{"formula": "Ge₂SiN₄", "sg": "Cc, no. 9", "case": "-2.4% biaxial strain in the (001) plane", "xc": "DFT-PBEsol", "lattice parameter along the a axis [angstrom]": 6.567, "length of lattice vector b [angstrom]": 9.222, "c [angstrom]": 5.800, "crystal density [g/cm3]": 5.258, "⟨dNN⟩ [angstrom]": 1.765, "minimum distance from Ge to its nearest neighbors [angstrom]": 1.805}
{"formula": "Ge₂Ga₂Te₅", "sg": "P3̄m1, no. 164", "xc": "rev-vdW-DF2", "lattice parameter along the a axis [angstrom]": 4.121, "c [angstrom]": 16.62, "crystal density [g/cm3]": 6.269, "⟨dNN⟩ [angstrom]": 2.841, "minimum distance from Ge to its nearest neighbors [angstrom]": 2.901, "longest Ge bond length in the first coordination shell [angstrom]": 2.976}
{"formula": "PtNbTe₄", "sg": "C2/m, no. 12", "xc": "PBE+D3(BJ)", "lattice parameter along the a axis [angstrom]": 13.39, "length of lattice vector b [angstrom]": 3.796, "c [angstrom]": 6.970, "crystal density [g/cm3]": 8.576, "⟨dNN⟩ [angstrom]": 2.734, "interaxial angle β in the conventional cell [°]": 119.2}
{"formula": "CdSnSe₂", "sg": "P4/mmm, no. 123", "case": "+2.4% uniaxial strain along [001]", "xc": "DFT (r2SCAN)", "lattice parameter along the a axis [angstrom]": 4.120, "c [angstrom]": 5.980, "crystal density [g/cm3]": 6.364, "⟨dNN⟩ [angstrom]": 2.914, "minimum distance from Se to its nearest neighbors [angstrom]": 2.914, "longest Se bond length in the first coordination shell [angstrom]": 2.990}
{"formula": "PdCuAuBi", "sg": "F-43m", "case": "at 5 GPa", "xc": "DFT-PBEsol", "lattice parameter along the a axis [angstrom]": 6.459, "crystal density [g/cm3]": 14.20, "⟨dNN⟩ [angstrom]": 2.797, "mean distance between the bismuth site and the 8 closest atoms [angstrom]": 2.797}
{"formula": "FeRbTe₂", "sg": "C2/c, no. 15", "case": "-0.75% biaxial strain in the (100) plane", "xc": "DFT-PBE", "lattice parameter along the a axis [angstrom]": 8.101, "length of lattice vector b [angstrom]": 12.92, "c [angstrom]": 5.936, "crystal density [g/cm3]": 4.565, "⟨dNN⟩ [angstrom]": 2.843, "minimum distance from Rb to its nearest neighbors [angstrom]": 3.749}
{"formula": "ordered W₀.₃₇₅Mo₀.₆₂₅N", "sg": "P3̄m1, no. 164", "case": "at 12 GPa", "xc": "DFT (r2SCAN)", "lattice parameter along the a axis [angstrom]": 2.820, "c [angstrom]": 22.77, "crystal density [g/cm3]": 12.11, "⟨dNN⟩ [angstrom]": 2.139, "minimum distance from Mo to its nearest neighbors [angstrom]": 2.126, "longest Mo bond length in the first coordination shell [angstrom]": 2.225}
{"formula": "Pd2GeSi", "sg": "Pmn21", "case": "+2% uniaxial strain along [010]", "xc": "DFT-PBE", "lattice parameter along the a axis [angstrom]": 3.426, "length of lattice vector b [angstrom]": 5.933, "c [angstrom]": 6.255, "crystal density [g/cm3]": 8.189, "⟨dNN⟩ [angstrom]": 2.509, "minimum distance from Si to its nearest neighbors [angstrom]": 2.461}
{"formula": "MoW₂HfN₄", "sg": "P6̄m2, no. 187", "case": "+1% uniaxial strain along [0001]", "xc": "DFT-PBEsol", "lattice parameter along the a axis [angstrom]": 2.865, "c [angstrom]": 11.67, "crystal density [g/cm3]": 13.98, "⟨dNN⟩ [angstrom]": 2.173, "minimum distance from Hf to its nearest neighbors [angstrom]": 2.276, "longest Hf bond length in the first coordination shell [angstrom]": 2.276}
{"formula": "ordered W₀.₅Mo₀.₅O₃", "sg": "P4mm, no. 99", "case": "at 1.5 GPa", "xc": "DFT-PBE", "lattice parameter along the a axis [angstrom]": 5.323, "c [angstrom]": 4.020, "crystal density [g/cm3]": 5.478, "⟨dNN⟩ [angstrom]": 1.821, "minimum distance from O to its nearest neighbors [angstrom]": 1.716, "longest O bond length in the first coordination shell [angstrom]": 1.909}
{"formula": "AlSc₆YN₈", "sg": "Pmm2, no. 25", "xc": "DFT-PBE", "lattice parameter along the a axis [angstrom]": 3.187, "length of lattice vector b [angstrom]": 4.562, "c [angstrom]": 12.78, "crystal density [g/cm3]": 4.447, "⟨dNN⟩ [angstrom]": 2.225, "minimum distance from Y to its nearest neighbors [angstrom]": 2.281}
{"formula": "CrF2", "sg": "P21/c", "case": "+2.25% uniaxial strain along [100]", "xc": "DFT (r2SCAN)", "lattice parameter along the a axis [angstrom]": 3.625, "length of lattice vector b [angstrom]": 4.645, "c [angstrom]": 5.528, "crystal density [g/cm3]": 3.820, "⟨dNN⟩ [angstrom]": 1.978, "minimum distance from F to its nearest neighbors [angstrom]": 1.978, "observed": "CrF2 (P21/c): a = 3.505 Å (diffraction cell quoted from ICSD 31827, on the paper's own axes); unstrained CrF2 (monoclinic, P21/c): density = 3.79 g/cm³"}
{"formula": "boron nitride", "sg": "Fmm2, no. 42", "xc": "rev-vdW-DF2", "lattice parameter along the a axis [angstrom]": 2.512, "length of lattice vector b [angstrom]": 6.558, "c [angstrom]": 4.344, "crystal density [g/cm3]": 2.303, "⟨dNN⟩ [angstrom]": 1.449, "observed": "BN (cubic (borazon), F-43m): density = 3.45 g/cm³ (single crystal)"}
{"formula": "GaSc₂Y₂N₅", "sg": "R3m, no. 160", "case": "-1% biaxial strain in the (0001) plane", "xc": "DFT-PBEsol", "lattice parameter along the a axis [angstrom]": 3.230, "c [angstrom]": 39.42, "crystal density [g/cm3]": 5.700, "⟨dNN⟩ [angstrom]": 2.255, "minimum distance from N to its nearest neighbors [angstrom]": 2.187, "longest N bond length in the first coordination shell [angstrom]": 2.366}
{"formula": "Si5C4Ge", "sg": "P3m1", "xc": "rev-vdW-DF2", "lattice parameter along the a axis [angstrom]": 3.056, "c [angstrom]": 15.56, "crystal density [g/cm3]": 3.447, "⟨dNN⟩ [angstrom]": 1.944}
{"formula": "LuCo6Ge6", "sg": "P6/mmm", "xc": "DFT-PBE", "lattice parameter along the a axis [angstrom]": 5.077, "c [angstrom]": 7.820}
{"formula": "Z phase (CrNbN)", "case": "+2.4% biaxial strain in the (001) plane", "xc": "DFT-PBE", "lattice parameter along the a axis [angstrom]": 3.095, "c [angstrom]": 7.271, "crystal density [g/cm3]": 7.577, "⟨dNN⟩ [angstrom]": 2.066, "minimum distance from Nb to its nearest neighbors [angstrom]": 2.201, "longest Nb bond length in the first coordination shell [angstrom]": 2.276, "observed": "unstrained CrNbN (P4/nmm): a = 3.029, c = 7.36 Å (powder X-ray diffraction)"}
{"formula": "AuBiCl4", "sg": "Cmmm", "case": "at 6 GPa", "xc": "PBE+D3(BJ)", "lattice parameter along the a axis [angstrom]": 8.592, "length of lattice vector b [angstrom]": 8.962, "c [angstrom]": 3.910, "crystal density [g/cm3]": 6.041, "⟨dNN⟩ [angstrom]": 2.592, "minimum distance from Au to its nearest neighbors [angstrom]": 2.574}
{"formula": "SnTiPb₂O₆", "sg": "P4/mmm, no. 123", "case": "at 12 GPa", "xc": "DFT-PBEsol", "lattice parameter along the a axis [angstrom]": 5.536, "c [angstrom]": 3.933, "crystal density [g/cm3]": 9.325, "⟨dNN⟩ [angstrom]": 2.097, "minimum distance from O to its nearest neighbors [angstrom]": 1.907, "longest O bond length in the first coordination shell [angstrom]": 2.007}
{"formula": "ordered MgS₀.₂₅Te₀.₇₅", "sg": "P4̄m2, no. 115", "case": "+1.5% biaxial strain in the (001) plane", "xc": "DFT-PBE", "lattice parameter along the a axis [angstrom]": 4.546, "c [angstrom]": 12.14, "crystal density [g/cm3]": 3.389, "⟨dNN⟩ [angstrom]": 2.706, "minimum distance from S to its nearest neighbors [angstrom]": 2.544, "longest S bond length in the first coordination shell [angstrom]": 2.544}
{"formula": "HfSc₂SrO₆", "sg": "Imm2, no. 44", "case": "+0.75% biaxial strain in the (001) plane", "xc": "DFT-PBEsol", "lattice parameter along the a axis [angstrom]": 5.796, "length of lattice vector b [angstrom]": 7.992, "c [angstrom]": 5.447, "crystal density [g/cm3]": 5.950, "⟨dNN⟩ [angstrom]": 2.066, "minimum distance from Hf to its nearest neighbors [angstrom]": 2.006}
{"formula": "PdBeF₆", "sg": "R3̄, no. 148", "case": "-2.4% biaxial strain in the (0001) plane", "xc": "DFT-PBE", "lattice parameter along the a axis [angstrom]": 4.699, "c [angstrom]": 12.93, "crystal density [g/cm3]": 4.625, "⟨dNN⟩ [angstrom]": 1.786, "minimum distance from Be to its nearest neighbors [angstrom]": 1.763, "longest Be bond length in the first coordination shell [angstrom]": 1.763}
{"formula": "Ga", "sg": "Cmce", "case": "+2.4% uniaxial strain along [010]", "xc": "DFT-PBEsol", "lattice parameter along the a axis [angstrom]": 4.467, "length of lattice vector b [angstrom]": 7.830, "c [angstrom]": 4.501, "crystal density [g/cm3]": 5.884, "⟨dNN⟩ [angstrom]": 2.525, "minimum distance from Ga to its nearest neighbors [angstrom]": 2.525, "observed": "Ga (A11, Cmce): a = 4.52 Å (293 K, on the paper's own axes); unstrained Ga (face-centred orthorhombic, Cmce): density = 5.91 g/cm³ (293 K)"}
{"formula": "Na₅H₇Se₄O₁₈", "sg": "P1̄, no. 2", "case": "+2.4% biaxial strain in the (010) plane", "xc": "DFT (r2SCAN)", "lattice parameter along the a axis [angstrom]": 6.066, "length of lattice vector b [angstrom]": 7.152, "c [angstrom]": 10.07, "crystal density [g/cm3]": 2.950, "⟨dNN⟩ [angstrom]": 1.507, "minimum distance from Na to its nearest neighbors [angstrom]": 2.272, "observed": "Na5H7Se4O18 (P-1): a = 5.954 Å (diffraction, on the paper's own axes)"}
{"formula": "ZnAg₆Si", "sg": "Pmm2, no. 25", "case": "+2.25% biaxial strain in the (001) plane", "xc": "DFT-PBE", "lattice parameter along the a axis [angstrom]": 3.017, "length of lattice vector b [angstrom]": 9.346, "c [angstrom]": 4.967, "crystal density [g/cm3]": 8.782, "⟨dNN⟩ [angstrom]": 2.804, "minimum distance from Zn to its nearest neighbors [angstrom]": 2.777}
{"formula": "K3AgCr2O8", "sg": "P-3m1", "xc": "DFT-PBE", "lattice parameter along the a axis [angstrom]": 5.942, "c [angstrom]": 7.665, "crystal density [g/cm3]": 3.239, "⟨dNN⟩ [angstrom]": 1.944, "minimum distance from Ag to its nearest neighbors [angstrom]": 2.415, "longest Ag bond length in the first coordination shell [angstrom]": 2.415}
{"formula": "Ti₅Ge₃", "sg": "P6₃/mcm, no. 193", "xc": "DFT-PBEsol", "lattice parameter along the a axis [angstrom]": 7.500, "c [angstrom]": 5.151, "crystal density [g/cm3]": 6.051, "⟨dNN⟩ [angstrom]": 2.569, "minimum distance from Ge to its nearest neighbors [angstrom]": 2.567, "longest Ge bond length in the first coordination shell [angstrom]": 3.057, "observed": "a = 7.563, c = 5.228 Å (D8_8)"}
{"formula": "α-pentatantalum trisilicide", "sg": "I4/mcm, no. 140", "case": "-1% biaxial strain in the (110) plane", "xc": "DFT (r2SCAN)", "lattice parameter along the a axis [angstrom]": 6.521, "c [angstrom]": 11.75, "crystal density [g/cm3]": 13.15, "⟨dNN⟩ [angstrom]": 2.546, "minimum distance from Ta to its nearest neighbors [angstrom]": 2.547, "longest Ta bond length in the first coordination shell [angstrom]": 3.188, "observed": "unstrained Ta5Si3 (I4/mcm): density = 13.06 g/cm³ (X-ray); unstrained Ta5Si3 (T1, tetragonal, I4/mcm): a = 9.88 Å"}
{"formula": "Pt₂Pd₂Fe₃Mn", "sg": "P4mm, no. 99", "xc": "DFT-PBE", "lattice parameter along the a axis [angstrom]": 2.756, "c [angstrom]": 14.92, "crystal density [g/cm3]": 12.09, "⟨dNN⟩ [angstrom]": 2.689, "minimum distance from Pd to its nearest neighbors [angstrom]": 2.677, "longest Pd bond length in the first coordination shell [angstrom]": 2.756}
{"formula": "MoNbS₄", "sg": "R3m, no. 160", "case": "+1.6% uniaxial strain along [1-100]", "xc": "PBE+D3(BJ)", "lattice parameter along the a axis [angstrom]": 3.262, "c [angstrom]": 35.15, "crystal density [g/cm3]": 4.926, "⟨dNN⟩ [angstrom]": 2.431, "minimum distance from S to its nearest neighbors [angstrom]": 2.412, "longest S bond length in the first coordination shell [angstrom]": 2.462}
{"formula": "TaVN2", "sg": "P-6", "case": "-0.75% uniaxial strain along [1-100]", "xc": "DFT (r2SCAN)", "lattice parameter along the a axis [angstrom]": 5.044, "c [angstrom]": 5.569, "crystal density [g/cm3]": 10.50, "⟨dNN⟩ [angstrom]": 2.034, "minimum distance from Ta to its nearest neighbors [angstrom]": 2.009, "longest Ta bond length in the first coordination shell [angstrom]": 2.119}
{"formula": "AuPd₂", "sg": "Cmcm, no. 63", "case": "at 2 GPa", "xc": "DFT-PBEsol", "lattice parameter along the a axis [angstrom]": 3.920, "length of lattice vector b [angstrom]": 11.82, "c [angstrom]": 3.927, "crystal density [g/cm3]": 14.95, "⟨dNN⟩ [angstrom]": 2.766, "minimum distance from Au to its nearest neighbors [angstrom]": 2.763}